{"formula": "hexagonal HfWNb2N4", "sg": "P-6m2", "xc": "DFT (PBEsol)", "formation energy [eV/atom]": -1.12}
{"formula": "Ge3Si", "sg": "P-4m2", "xc": "SevenNet-l3i5 (machine-learned potential)", "formation energy [eV/atom]": 0.00}
{"formula": "AuIn2Sn", "sg": "P-6m2", "xc": "r2SCAN+SOC", "remark": "doubtful: it includes the strain energy of another functional's geometry", "formation energy [eV/atom]": -0.01}
{"formula": "rhombohedral AlTiC2", "sg": "R-3m", "xc": "DFT (PBEsol)", "formation energy [eV/atom]": -0.13}
{"formula": "trigonal RuIr", "sg": "P-3m1", "xc": "DFT (r2SCAN)", "remark": "doubtful: it includes the strain energy of another functional's geometry", "formation energy [eV/atom]": -0.02}
{"formula": "MgGeAs2", "sg": "I-42d", "xc": "PET-OMAD-S+D3(BJ) (machine-learned potential)", "formation energy [eV/atom]": -0.19}
{"formula": "rhombohedral ZrTiGe", "sg": "R3m", "xc": "DFT (PBEsol)", "formation energy [eV/atom]": -0.27}
{"formula": "cubic HfMo2", "sg": "Fd-3m", "xc": "PET-OMat-S (machine-learned potential)", "formation energy [eV/atom]": -0.16, "experimental value": "formation enthalpy -19.2 kJ/mol (powder, high-temperature direct synthesis calorimetry)"}
{"formula": "tetragonal PbS2", "sg": "P42/mnm", "xc": "DFT (r2SCAN)", "remark": "doubtful", "formation energy [eV/atom]": 0.05}
{"formula": "tetragonal Ta2Be", "sg": "I4/mcm", "xc": "DFT (PBEsol)", "formation energy [eV/atom]": -0.15}
{"formula": "tetragonal PtAl4", "sg": "I4/mmm", "xc": "PET-OMAD-S (machine-learned potential)", "formation energy [eV/atom]": -0.36}
{"formula": "tetragonal Li6BiSb", "sg": "P4/mmm", "case": "1 + 1 superlattice", "xc": "MACE-MPA-0 (machine-learned potential)", "formation energy [eV/atom]": -0.59}
{"formula": "tetragonal Hf2TiN3", "sg": "I4/mmm", "xc": "DFT (PBE)", "formation energy [eV/atom]": -1.72}
{"formula": "orthorhombic Sr3LaBi2", "sg": "Immm", "xc": "DFT (PBEsol)", "formation energy [eV/atom]": -0.74}
{"formula": "zircon-type ScAsO4", "xc": "r2SCAN+rVV10", "remark": "doubtful: it includes the strain energy of another functional's geometry", "formation energy [eV/atom]": -2.56}
{"formula": "tetragonal ScYAl2N4", "sg": "P4mm", "xc": "SevenNet-l3i5+D3(BJ) (machine-learned potential)", "formation energy [eV/atom]": -1.46}
{"formula": "monoclinic AuCuAl2", "sg": "P2/m", "xc": "PET-OMAD-S (machine-learned potential)", "formation energy [eV/atom]": -0.23}
{"formula": "HfTi3C4", "sg": "Pm-3m", "xc": "DFT (r2SCAN)", "remark": "doubtful: it includes the strain energy of another functional's geometry", "formation energy [eV/atom]": -1.02}
{"formula": "monoclinic NaN3", "xc": "vdW-DF-C09", "formation energy [eV/atom]": -0.41, "experimental value": "NaN3 (R-3m): formation enthalpy 21.7 kJ/mol, or 0.0562 eV/atom (298.15 K)"}
{"formula": "trigonal TiTaCN", "sg": "P3m1", "xc": "DFT (r2SCAN)", "formation energy [eV/atom]": -1.18}
{"formula": "tetragonal Ta2RuPt", "sg": "I4/mmm", "xc": "DFT (r2SCAN)", "formation energy [eV/atom]": -0.52}
{"formula": "Ca3Ga3Sn2GeH3", "sg": "R3", "xc": "PET-OMAD-S (machine-learned potential)", "formation energy [eV/atom]": -0.45}
{"formula": "trigonal SrCu2Sb2", "sg": "P-3m1", "xc": "DFT (PBE)", "formation energy [eV/atom]": -0.31}
{"formula": "Hf3ZrN4", "sg": "P-6m2", "xc": "PBE+SOC", "remark": "doubtful: it includes the strain energy of another functional's geometry", "formation energy [eV/atom]": -1.71}
{"formula": "hexagonal LaPt5", "sg": "P6/mmm", "xc": "DFT (r2SCAN)", "formation energy [eV/atom]": -0.83}
{"formula": "tetragonal HfTi2C3", "sg": "I4/mmm", "xc": "DFT (r2SCAN)", "formation energy [eV/atom]": -1.02}
{"formula": "BaCa3S4", "sg": "Pm-3m", "xc": "DFT (r2SCAN)", "remark": "doubtful: it includes the strain energy of another functional's geometry", "formation energy [eV/atom]": -2.33}
{"formula": "WRuCuAl5", "sg": "P4/mmm", "xc": "revPBE", "remark": "doubtful: it includes the strain energy of another functional's geometry", "formation energy [eV/atom]": -0.29}
{"formula": "orthorhombic Mo3Al", "sg": "Immm", "xc": "DFT (PBEsol)", "formation energy [eV/atom]": -0.09}
{"formula": "HfTi3Al2C2", "sg": "P3m1", "xc": "DFT (r2SCAN)", "formation energy [eV/atom]": -0.80}
{"formula": "Nb3CN2", "sg": "I4/mmm", "xc": "PET-OMat-S (machine-learned potential)", "formation energy [eV/atom]": -0.83}
{"formula": "tetragonal HfNi2Si2", "sg": "I4/mmm", "xc": "DFT (PBEsol)", "formation energy [eV/atom]": -0.83}